{"compound": "tetragonal AlNbO₄", "space_group": "P-4m2, No. 115", "system": "20 GPa", "method": "vdW-DF", "volume [A^3/atom]": 9.4}
{"compound": "trigonal MgZn₃O₄", "space_group": "P3m1, No. 156", "system": "biaxially strained by -2.4% in the (0001) plane", "method": "PBEsol", "volume [A^3/atom]": 11.6}
{"compound": "hexagonal YNi₄B", "space_group": "P6/mmm, No. 191", "method": "PBEsol", "volume [A^3/atom]": 12.0}
{"compound": "Zr4CN3", "space_group": "Cmmm", "method": "PBEsol", "volume [A^3/atom]": 12.1}
{"compound": "HfTiNb2N4", "space_group": "P2/m", "method": "PBEsol", "volume [A^3/atom]": 10.4}
{"compound": "rhombohedral TiSiC₂", "space_group": "R3m, No. 160", "system": "uniaxial strain ε = +0.8% along [11-20]", "method": "PBEsol", "volume [A^3/atom]": 11.6}
{"compound": "C15 YIr₂", "system": "biaxially strained by -1% in the (001) plane", "method": "PBEsol", "volume [A^3/atom]": 17.4, "experiment": "unstrained YIr2 (Fd-3m): volume = 17.75 Å³/atom (diffraction)"}
{"compound": "cubic Rb₂Se", "system": "1 GPa", "method": "PET-OMAD-S (machine-learned potential)", "volume [A^3/atom]": 39.6, "experiment": "Rb2Se (Fm-3m) at ambient pressure: volume = 42.97 Å³/atom (diffraction)"}
{"compound": "trigonal SnPt₂S₃Se₃", "space_group": "P3m1, No. 156", "system": "uniaxial strain ε = -0.75% along [11-20]", "method": "r2SCAN+D3(BJ)", "volume [A^3/atom]": 21.2}
{"compound": "MgZnHfSnO6", "space_group": "R3", "system": "+1.2% uniaxial strain along [0001]", "method": "r²SCAN", "volume [A^3/atom]": 11.4}
{"compound": "alpha-Ga₂O₃", "space_group": "R-3c, No. 167", "method": "PBE", "volume [A^3/atom]": 10.1, "experiment": "Ga2O3 (C2/m): volume = 10.44 Å³/atom (273 K, diffraction)"}
{"compound": "Zn5S2Se3", "space_group": "I-4m2", "system": "+0.5% biaxial strain in the (100) plane", "method": "Stillinger-Weber (force field)", "volume [A^3/atom]": 21.8}